DFT results

Ba2HIO6 in Cm by DFT-r2SCAN -> energy of formation -1.8 eV per atom
CuMgZn2S4 in I-42m by DFT-r2SCAN -> energy of formation -0.9 eV per atom
Zr3Cu4Zn4 in C2/m by DFT-r2SCAN -> energy of formation -0.2 eV per atom
lead telluride (PbTe) in P63/mmc by r2SCAN+rVV10 -> energy of formation -0.3 eV per atom [observed: PbTe (Fm-3m): formation enthalpy = -70.6 kJ/mol (at 298 K)]